Calculated properties

Compound	Space group	Case	Theory	Remark	Result	lab value
In2Ga3AlSb6	Pmm2	-	PBEsol	-	volume per atom 30.7 Å3/atom	-
orthorhombic HfWO5	Pmn21	-	MACE-MPA-0 (machine-learned potential)	-	Voigt–Reuss–Hill shear modulus 66.91 GPa; E_VRH 177.8 GPa; Poisson's ratio (Voigt–Reuss–Hill average) 0.329; longitudinal wave velocity of the polycrystalline aggregate 6.066 km/s; shear sound speed (polycrystalline) 3.065 km/s; Debye temperature derived from elastic moduli 417.3 K	-
rhombohedral BiSbSe2Te	R3m	+1.5% biaxial strain parallel to (0001)	PBE+D3(BJ)	-	lattice parameter a 4.234 Å; lattice constant c 28.27 Å; volumetric mass density 6.995 g cm⁻³; ⟨dNN⟩ 2.920 Å; shortest center-to-vertex distance in the Sb coordination polyhedron 2.838 Å; maximum distance from Sb to its first-shell neighbors 3.152 Å	unstrained BiSbSe2Te (R3m): a = 4.16, c = 29.41 Å (powder XRD of crushed crystals)
Rb2MoO4	C2/m	+2.25% uniaxial strain along [100]	PBE	-	direction-averaged hole mass mh (harmonic mean) 4.322 mₑ; uniaxial stress (tension positive) 0.621 GPa	-
MnFe6Pt2Co	P4mm	-	PET-OMat-S (machine-learned potential)	without LO-TO splitting	highest-frequency Γ mode without LO–TO splitting 286 1/cm	-
monoclinic Mo3CrN4	P2/m	+2% biaxial strain parallel to (001)	revPBE	doubtful	calculated bandgap energy 0.00 eV	-
orthorhombic Ta2O5	Pmmn	-	PBEsol	-	direction-averaged hole mass mh (harmonic mean) 2.181 mₑ	-
monoclinic InAl5P3As3	Cm	-	r2SCAN	doubtful: it includes the strain energy of another functional's geometry	formation energy from the elements -0.62 eV/atom	-
monoclinic HfTiO4	P21/m	-	PBE	doubtful: it includes the strain energy of another functional's geometry	formation energy from the elements -3.26 eV/atom	HfTiO4 (orthorhombic alpha-PbO2 type, disordered, Pbcn): formation enthalpy -2034 kJ/mol (powder, 298 K, oxide-melt solution calorimetry with tabulated oxide enthalpies)
hexagonal MoP	-	-	r2SCAN+rVV10	-	product of resistivity and electron mean free path in the ab plane 13.04 10⁻¹⁶ Ω m²; ρλ along the c-axis 9.155 10⁻¹⁶ Ω m²	-
tetragonal TaN	I41md	-	PBEsol	-	Voigt–Reuss–Hill shear modulus 270.2 GPa; E_VRH 649.5 GPa; elastic constant C11 778.5 GPa; elastic constant C12 174.3 GPa; elastic constant C13 164.7 GPa	TaN (hexagonal): Young's modulus 590 GPa
orthorhombic W2Re	Fmmm	-	EAM (force field)	-	volume per atom 14.9 Å3/atom	-
orthorhombic Pb2OF2	Cmmm	-	r2SCAN	-	calculated bandgap energy 1.89 eV	-
monoclinic C2GeSi5	Cm	-	LDA	doubtful: it includes the strain energy of another functional's geometry	formation energy from the elements 0.45 eV/atom	-
tetragonal CoNi4Si10	I4/m	-	GFN1-xTB (tight binding)	-	volume per atom 15.0 Å3/atom	-
monoclinic ZnCr2O2Se2	Cm	in the ferromagnetic phase	PBE	-	maximum site-projected spin moment 3.287 μ_B	-
Cd2SeS	P-4m2	+2% uniaxial strain along [100]	CHGNet 0.3.0+D3(BJ) (machine-learned potential)	-	volume per atom 26.9 Å3/atom	-
tetragonal ZrNi4P2	P42/mnm	-	PBE	-	net spin moment 0.00 μB/atom	-
orthorhombic GeSi3	Pmc21	applied [001]–[100] shear of +4.5%	r2SCAN	-	⟨dNN⟩ 2.354 Å; shortest center-to-vertex distance in the Ge coordination polyhedron 2.380 Å; maximum distance from Ge to its first-shell neighbors 2.412 Å	-
orthorhombic NiGe	Pnma	+3.38% shear strain between [001] and [010]	SCAN	doubtful: the k-mesh, or the interpolation on it, may be too coarse	electronic density of states near the Fermi level (within about 0.2 eV) 0.298 states/eV per atom	-
rhombohedral WTe2	R3m	-	optB88-vdW	-	Voigt–Reuss–Hill shear modulus 24.11 GPa; E_VRH 59.36 GPa; elastic constant C11 123.7 GPa; elastic constant C12 28.75 GPa; elastic constant C13 12.48 GPa	WTe2 (Pmn21): Young's modulus 149.1 GPa (monolayer)
hexagonal Hf2N2S	P63/mmc	-	RPBE	-	volume per atom 14.6 Å3/atom	-
Zn3Ga	Immm	+2% biaxial strain in the (001) plane	LDA	-	electronic density of states near the Fermi level (within about 0.2 eV) 0.287 states/eV per atom; average vF 12.92 10⁵ m/s	-
SnGeSi10	Cm	-3% biaxial strain in the (100) plane, other dimensions held	r2SCAN	doubtful	electron effective mass m* 0.30 mₑ	-
hexagonal TaNbCo3Ga	P-6m2	-	PET-OMat-S (machine-learned potential)	-	bulk modulus B0 196 GPa	-
rhombohedral MoS2	-	-	r2SCAN	-	electron effective mass m* 0.61 mₑ	MoS2 (P63/mmc): electron mass 0.85 m_e (approximate, electron-doped surface layer, density of order 1e13 cm-2, ARPES)
SD-Li2PNO2	-	+2% biaxial strain parallel to (010)	r2SCAN	-	calculated bandgap energy 6.30 eV	-
trigonal YIn2N3	P-3m1	-	revPBE	-	bulk modulus B0 144 GPa	-
monoclinic PdNiSi2	P21	+1% biaxial strain parallel to (010)	rSCAN	-	electronic density of states near the Fermi level (within about 0.2 eV) 0.315 states/eV per atom	-
tetragonal Ca2TiSnO6	P4/mmm	under an applied pressure of 9 GPa	PBE	-	electron effective mass m* 0.62 mₑ	-
VSeTe	-	two-dimensional crystal, uniaxial strain εxx = +2%, x ∥ shortest lattice vector	PBE	-	net spin moment 0.33 μB/atom	-
cubic CuNiMn4O8	F-43m	-	MS2	-	net spin moment 0.71 μB/atom	-